Cd<sub>4</sub>AsSe<sub>2</sub>I (I-42m, tetragonal) was studied in PET-OMat-S+D3(BJ) (machine-learned potential), where its E<sub>f</sub> equals -0.42 eV atom⁻¹.

Ti<sub>3</sub>S<sub>2</sub>SeTe<sub>3</sub> (R3, rhombohedral) was studied in MS-B86bl, where its calculated E<sub>gap</sub> equals 0.00 eV.

Within DFT-HSE06, the (100) surface of Sc<sub>5</sub>Co<sub>2</sub>In<sub>4</sub> (Pbam, orthorhombic) (7.5 Å thin film) is found to have a DOS within ~0.2 eV of E<sub>F</sub> of 0.520 states/eV per atom.

Within rVV10, Pt substituting for Ta in TaS2 (R-3m) (12.5% Pt) is found to have a DOS within ~0.4 eV of E<sub>F</sub> of 0.504 states/eV per atom.

Within DFT-r2SCAN, the (10-10) surface of D019 Ti<sub>3</sub>Sn (15.2 Å thin film) is found to have an electron work function of 4.32 eV.

Ta<sub>4</sub>Ir<sub>5</sub> (I4/mmm, tetragonal) was studied in TM (remark: doubtful: it includes the strain energy of another functional's geometry), where its E<sub>f</sub> equals -0.57 eV atom⁻¹.

The (110) surface of WSi (P4/nmm, tetragonal) (11.2 Å thin film) was studied in DFT-r2SCAN, where its γ<sub>surf</sub> equals 2.49 J/m².

A C dopant on a B site (CB) in Cr<sub>2</sub>NiB<sub>2</sub> (P4/mbm, tetragonal) (1 of 16 replaced) was studied in r²SCAN+rVV10, where its substitution energy equals 1.39 eV.

Experiment gives WMoS4 (alloy, P63/mmc) a band gap of 2.2 eV (1 layer, 300 K, scanning tunnelling spectroscopy). A sheet of WMoS4 (Cm) (1 layer) was studied in r²SCAN+D3(BJ), where its calculated E<sub>gap</sub> equals 1.85 eV.

Within DFT-r2SCAN, a Sn dopant on an Al site (SnAl) in Mg<sub>3</sub>Zn<sub>8</sub>Al (R3m, rhombohedral) (1 of 4 replaced) is found to have a substitution energy of 0.32 eV.

Within SevenNet-0+D3(BJ) (machine-learned potential), SnSi5C6 (R3) is found to have an E<sub>f</sub> of -0.09 eV atom⁻¹.

Within DFT-PBEsol, a slab cut parallel to the (0001) plane of IrZn<sub>2</sub>Ge (around 8 Å in thickness, indices relative to the ordered structure's axes, outermost Zn exchanged for Hg) is found to have an average nearest-neighbour interatomic distance of 2.665 Å, a z<sub>max</sub> − z<sub>min</sub> of the atomic positions of 9.120 Å and a substituent–host nearest-neighbor distance in the film of 3.251 Å.

Within HSE06+D3(BJ), a Sn dopant on a Te site (SnTe) in 1T-hafnium(IV) telluride (1 of 18 replaced) (remark: doubtful: it includes the strain energy of another functional's geometry) is found to have a substitution energy of 2.57 eV.

The neutral C vacancy (VC) (site 1 of 3) in ordered Ta<sub>0.6</sub>Nb<sub>0.4</sub>C (Immm, orthorhombic) (50-site supercell, all Δμ = 0 relative to the elemental phases) was studied in SevenNet-l3i5 (machine-learned potential), where its defect formation enthalpy ΔH<sub>f</sub> equals 0.35 eV.

Within TPSS, the (100) surface of BaSrZr2O6 (I-42m) (11.6 Å film) is found to have a CBM depth below vacuum of 2.14 eV.

Within SCAN, HfZr<sub>3</sub>O (Pm-3m, cubic) is found to have a DOS within ~0.4 eV of E<sub>F</sub> of 0.769 states/eV per atom.